Calculated properties

formula; symmetry; case; functional; remark; volume [Å³/atom]; experimental value
Ag2PdO2; Immm; +2% biaxial strain in the (010) plane; r2SCAN; -; 14; unstrained Ag2PdO2 (Immm): volume 13.56 Å³/atom (diffraction)
Fe5CoPd2Ni2; P4/mmm; -2% biaxial strain in the (001) plane; PET-OMat-S (machine-learned potential); -; 12; -
orthorhombic ordered CdSe0.125Te0.875; Fmm2; -; Stillinger-Weber (force field); -; 33; -
orthorhombic HfCuGa2; Cmcm; pressure: 2 GPa; r2SCAN+D3(BJ); -; 15; -
Cd2Zn5S7; R3m; -; PBEsol; -; 21; -
orthorhombic FeCoNi6B4; Amm2; pressure: 12 GPa; r2SCAN; -; 8; -
Ge3Se4; C2/m; -; PBEsol; -; 22; -
monoclinic Y2Si2Se7; C2/m; -; r2SCAN; -; 28; -
MgAu2SnS4; P-42m; -; r2SCAN; -; 23; -
C2H4Sb4; P21/c; -; r2SCAN+D3(BJ); -; 18; -
orthorhombic MgCu2SiSe4; Pmn2_1; uniaxial strain ∥ [010]: +0.5%; PBEsol; -; 22; unstrained MgCu2SiSe4 (Pmn21): volume 21.98 Å³/atom (293 K, diffraction)
orthorhombic NbWPtCu; Pmm2; pressure: 8 GPa; r2SCAN+D3(BJ)-ATM; -; 15; -
orthorhombic NiV2O6; Cmmm; -; PBEsol; doubtful; 9; NiV2O6 (P-1): volume 10.88 Å³/atom (diffraction)
Mg2ZrGeO6; R3; -; rigid-ion Morse (force field); -; 11; -
trigonal Ce2HfO6; P-3m1; uniaxial strain ∥ [0001]: -3%; LDA; -; 12; -
cubic In6Al2O; Fm-3m; -; r2SCAN; -; 23; -
rhombohedral SnS2; R-3m; -; r2SCAN+rVV10; -; 26; -
Cu2SiSe3; Cc; -; PET-OMat-S (machine-learned potential); -; 21; -
rhombohedral Ti3Mo2C2N3; R3m; pressure: 16 GPa; PET-OMat-S (machine-learned potential); -; 10; -
FePd3Cu; Cmcm; -; EAM (force field); -; 14; -
orthorhombic YFeC2; Amm2; -; HSE06; doubtful; 13; -
Ga4Al4P5As3; Pmm2; at 8 GPa; SevenNet-0 (machine-learned potential); -; 20; -
Zr4Pt2NiPd; P1; P1 order with 56% unlike pairs; PET-OMat-S (machine-learned potential); -; 19; -
rhombohedral SrAu4Sb2; R-3m; -; PET-MAD-S 1.6 (machine-learned potential); -; 24; -